First-principles data

r²SCAN gives NaRhS2 (space group P-3m1) (-1% uniaxial strain along [11-20]) a unit-cell edge length a of 3.599 angstrom, a c lattice constant of 6.354 angstrom, a density of 4.456 g/cm^3, an average nearest-neighbor distance of 2.511 angstrom, a minimum first-shell distance around S of 2.395 angstrom and a d_max from S to its first coordination shell of 2.402 angstrom.

r²SCAN gives Cu₂HgSnSe₃Te (space group Cm) (-1.5% biaxial strain in the (010) plane) an average volume per atom of 25.6 Å³/atom.

PBEsol gives intermetallic TaPd₂Ni (space group P4/mmm) (-3.6% biaxial strain in the (001) plane) an average DOS within approximately ±0.2 eV of the Fermi level of 1.695 states/eV per atom, a mean Fermi velocity ⟨v_F⟩ of 1.729 10⁵ m/s, a DOS spin polarization near E_F of 7.32 %, a maximum spin magnetic moment on a single atom of 0.084 Bohr magnetons, a ΔE vs. the undeformed cell of 43.28 meV per atom and a mean in-plane normal stress in the tension-positive convention of -14.31 GPa.

AM05 gives the cesium indium selenide CsInSe (space group C2/m) an E_form of -0.70 eV atom⁻¹.

HSE06+D3(BJ) gives rhombohedral Bi₂Te₃ (space group R3̄m) (-1.5% uniaxial strain along [11-20]) (remark: without LO-TO splitting) a highest-frequency Γ mode without LO–TO splitting of 155 cm-1. As measured, unstrained Bi2Te3 (rhombohedral tetradymite-type, R-3m) has a highest zone-centre phonon of 138.7 cm⁻¹ (single crystal, 15 K, polarized Raman).

r²SCAN predicts that BaSrO2 (space group P4/mmm) (remark: doubtful: the cell and its end members may not have kept one structure) has an E_mix (ref. BaO and SrO, both Fm3̄m) of 52.13 meV per atom.

HSE06 gives the lanthanum gallium selenide LaGaSe₂ (space group P2₁) (at 2 GPa) a calculated minimum direct band gap of 1.241 eV.

rSCAN gives hexagonal close-packed Ru (-1.5% uniaxial strain along [11-20]) a calculated band-gap energy of 0.00 eV. As measured, unstrained Ru (hexagonal, P63/mmc) has a band gap of 0 eV (a metal, no gap).